DFT results

DFT-r2SCAN run on Cu5Si2S7 (Cc) finished: formation energy = -0.54 eV per atom
r²SCAN+rVV10 run on Cu3TaTe4 (P-43m) finished: density = 7.11 g/cm³, energy above competing phases = -72 meV/atom, cohesive energy = 4.11 eV/atom
DFT-r2SCAN run on (001)-oriented TiMoGe surface (Pnma) finished: work function = 4.47 eV
DFT-r2SCAN run on Fe2P-type Pd2Si, neutral vacancy on the Pd sublattice, at the Pd-rich extreme finished: formation energy = 1.56 eV
DFT-r2SCAN run on Li2CuCoO4 (Imma) finished: largest atomic moment = 0.97 μB, magnetisation = 0.00 T, lead of parallel spins over the best other order = -21 meV per magnetic atom
DFT-r2SCAN run on (10-11)-oriented C14 Laves phase YRe2 surface finished: work function = 3.04 eV
G0W0 with spin-orbit coupling run on K2(SeH)Br (P21/m) finished: calculated band gap = 5.62 eV
r²SCAN+rVV10 run on MgPo (F-43m) finished: electron effective mass = 0.12 electron masses
DFT-HSE06 run on Li2In2GeSe6 (Cc) finished: calculated band gap = 2.19 eV; vs experiment: band gap = 2.3 eV (powder)
DFT-r2SCAN run on MnIr2 (Cmcm) finished: magnetic moment = 0.00 μB per atom
DFT-r2SCAN run on ScMgCo4B4 (Cmmm) finished: density = 5.87 g/cm³, energy above competing phases = 19 meV/atom, cohesive energy = 5.30 eV/atom, states at Fermi level = 0.45 per eV per atom
DFT-r2SCAN run on VNi15Al4 (P4/mmm) finished: energy of the cheapest swap of two unlike atoms = -0.15 eV
DFT-r2SCAN run on (0001)-oriented Li3LaPt2 surface (P6/mmm) finished: work function = 2.86 eV
DFT-r2SCAN run on α-GdB3O6 finished: bulk modulus = 133 GPa
DFT-r2SCAN run on TiAuAl (P63/mmc) finished: elongation of the equilibrium shape = 1, flatness of the equilibrium shape = 1.16, mean surface energy of the equilibrium shape = 1.59 J/m², formation energy of a 5 nm particle = -0.348 eV per atom, sphericity of the equilibrium shape = 0.94
r²SCANh run on Sr16Y7Bi8SnO48 (P-1) finished: formation energy = -2.58 eV per atom